## Mg2ZnO3 (P3m1), -1.6% biaxial strain in the (0001) plane
mBJ results
mean electron mass: 0.46 m_e

## MnTe (P63/mmc)
DFT (LDA) results
energy of formation: 0.11 eV/atom
lab value: formation enthalpy -109 kJ/mol (at 298 K, from electromotive forces at 300–450 K)

## InAlN2 (P-6m2, No. 187)
DFT-r2SCAN results
volume: 12.6 Å³/atom

## PbZn4Se5 (I4/mmm, No. 139), under 1.5 GPa
vdW-DF2 results
remark: doubtful
density of states within about 0.2 eV of the Fermi level: 0.187 states/eV per atom

## Ge2HfN4 (Cc, No. 9)
r²SCAN+D3(BJ)-ATM+SOC results
calculated band gap: 1.86 eV

## Fe3CoNi (Fmm2, No. 42), (100) in-plane biaxial strain of -2.4%
DFT-PBEsol results
remark: doubtful
density of states within about 0.2 eV of the Fermi level: 0.939 states/eV per atom

## Zr2NbMoC4 (R3m)
PET-OMat-S (machine-learned potential) results
energy of formation: -0.59 eV/atom

## La2RuAlO6 (I4/m, No. 87), (001) in-plane biaxial strain of -0.75%
DFT-PBEsol results
net moment: 0.10 μB/atom